- WMo2S3Se3 (#8): DFT-LDA (remark: doubtful) electron effective mass m* 0.59 m0
- Mg2ZnPd (110) (#225), d_slab = 4.6 Å: rev-vdW-DF2 N(E) within ~0.2 eV of EF 0.522 states/eV per atom
- NbMoS2Se2 (#187), Mo(Nb) (q = 0), supercell size: 24 atoms: r2SCAN+D3(BJ) N(E) within ~0.4 eV of EF 0.417 states/eV per atom
- Al2Ga2PSb3 (#38), P(i) (q = 0), 32-atom simulation cell, with respect to the elemental phases: PET-OMat-S+D3(BJ) (machine-learned potential) E_f 1.39 eV
- CaTiO3 (Imma): r2SCAN meta-GGA volume per atom 11.3 Å^3/atom; vs measured: CaTiO3 (Pnma): volume = 11.18 Å³/atom (diffraction)
- WMoSe2Te2 (P3m1), Br substituting for Se (next to 3 W), 1 in 8: DFT (PBEsol) (remark: doubtful: it includes the strain energy of another functional's geometry) energy of substitution 1.19 eV
- PdF4 (110) (#109), d_slab = 9.3 Å: DFT (PBEsol) γ_surf 0.90 J m-2
- CoCuSi4 (11-20) (#166), d_slab = 7.7 Å: DFT (PBE) (remark: doubtful) N(E) within ~0.2 eV of EF 0.322 states/eV per atom
- NbC (#216), v(C) (q = 0), supercell size: 32 atoms: DFT (PBE) N(E) within ~0.4 eV of EF 0.543 states/eV per atom
- CuPt-ordered In0.5Ga0.5P (#160), P(In) (q = 0), 28-atom simulation cell, with respect to the elemental phases: PET-OMat-S (machine-learned potential) E_f 1.65 eV
- Cd2ZnS2Se (100) (#44), d_slab = 4.1 Å: DFT (PBEsol) theoretical electronic band gap 2.19 eV
- InSbTe3 (C2/m), sheet, 1 layer: PBE+D3(BJ) ΔHf -0.10 eV/atom
- Cs2Mg2Br3I3 (#187), Al(Mg), substitution level 1/6: DFT (PBEsol) length of lattice vector a 7.945 Å, unit-cell edge length c 6.729 Å, doped-site bond distance d_avg, averaged over the 6 nearest neighbours 2.795 Å, ΔV/V (per-atom volumes) 0.213 %
- In4Ga2Al2Sb3As5 (Amm2): HSE06 hybrid DFT (remark: doubtful: it includes the strain energy of another functional's geometry) ΔE_mix vs. Pmm2 In2GaAlSb4 and Pmm2 In2GaAlAs4 21.17 meV atom⁻¹
- spinel Mn2TiO4 (#227): DFT (PBEsol) (remark: not the ground state) magnetic moment per atom 1.43 μB per atom; vs measured: saturation moment per atom = 0.071 μB (inverse spinel, 0 K)
- TiW2 (100) (#69), d_slab = 9.5 Å: DFT (PBEsol) theoretical electronic band gap 0.00 eV
- TaWMoS6 (#8), free-standing 2D crystal, 1L: r2SCAN+D3(BJ) electron work function 5.90 eV
- Ta3Nb3C5N (#5): BLYP (remark: doubtful: it includes the strain energy of another functional's geometry) ΔE_mix vs. C2 TaNbN2 and C2 TaNbC2 -24.33 meV atom⁻¹
- K2CuTiS4 (#187), F(S) (next to 3 Cu), substitution level 1/16: DFT (PBEsol) N(E) within ~0.4 eV of EF 0.403 states/eV per atom, net spin magnetic moment per cell 0.001 Bohr magnetons, largest on-site spin moment 0.000 Bohr magnetons
- BiSbSe3, Mg(Bi) in a sheet, substitution level 1/4: DFT (PBE) theoretical largest energy gap near the Fermi level 0.702 eV, theoretical energy gap between occupied and unoccupied states 0.000 eV
- La4O4TeSe (#10): DFT (PBEsol) theoretical electronic band gap 1.62 eV
- FeOCl-type TiNBr: HSE06 hybrid DFT theoretical electronic band gap 1.54 eV
- InGaAlAs3 (#44): DFT (PBE) electron effective mass m* 0.04 m0
- HfMoN2 (#187): DFT (PBEsol) ΔHf -1.04 eV/atom